First-principles data

## LaYSe2 in No. 123
PBE results
computed energy band gap: 0.0 eV

## α-germanium monoselenide, atomically thin sheet, 2 layers
LDA results
computed energy band gap: 1.0 eV
measured: GeSe (Pnma): band gap 1.26 eV (nanostructure, 4 layers, diffuse reflectance)

## ZrSnS4 in No. 10, atomically thin sheet, 3 layers
r2SCAN+rVV10 results
computed energy band gap: 0.5 eV

## TiO2 in P3121
PBEsol results
computed energy band gap: 3.4 eV
measured: TiO2 (phase not stated): band gap 3.05 eV (at T above 800 K)

## IrPtCo2Ni4Si8 in No. 8
PBE results
computed energy band gap: 0.0 eV

## millerite (nickel monosulfide), (11-20) facet, 4.7 Å film
optB86b-vdW results
computed energy band gap: 0.0 eV
measured: bulk NiS (hexagonal NiAs-type, low-temperature phase, P63/mmc): band gap 0.15 eV (single crystal, optical reflectivity)

## InGa2Al3AsP5 in No. 8
r²SCAN results
computed energy band gap: 1.8 eV

## In4SbP3 in P-43m
PBE0 results
computed energy band gap: 1.4 eV

## VCrCl6 in No. 146
PBE results
computed energy band gap: 0.0 eV

## CoAl7 in P2/m, (110) surface, 4.8 Å film
PBEsol results
computed energy band gap: 0.0 eV

## GeSnO4 in Cmmm, (010) surface, 6.6 Å film
HSE06@PBE results
computed energy band gap: 2.8 eV

## niobium metal (Nb)
LDA (VWN) results
computed energy band gap: 0.0 eV
measured: band gap 0 eV (a metal, no gap)

## SnPbSTe in No. 8, (010) facet, 6.6 Å film
HSE06 results
computed energy band gap: 0.8 eV

## W2SSe3 in C2/m, sheet, 2 layers
PBE+D3(BJ) results
computed energy band gap: 1.3 eV

## Sc3Pb in No. 139
rVV10 results
computed energy band gap: 0.0 eV

## Mo4MnPtNi2 in No. 123
BLYP results
computed energy band gap: 0.0 eV

## TaVMoO8, atomically thin sheet
HSE06 results
computed energy band gap: 2.7 eV

## W2S3Se in No. 6, atomically thin sheet, 2 layers
vdW-DF results
computed energy band gap: 1.0 eV

## InGa3AlAs5 in No. 8
HSE06@PBE results
computed energy band gap: 0.8 eV

## Sc2Ge2S5 in No. 164, atomically thin sheet, 2 layers
HSE03 results
computed energy band gap: 1.3 eV

## SrLi in Pm-3m
PBEsol results
computed energy band gap: 0.0 eV

## SnSi5 in No. 44
HSE06@PBE results
computed energy band gap: 0.9 eV

## MnCrIr6Si8 in No. 146
r²SCAN results
computed energy band gap: 0.0 eV

## L21 Co2FeSi, (110) facet, 4.0 Å film
PBE results
computed energy band gap: 0.0 eV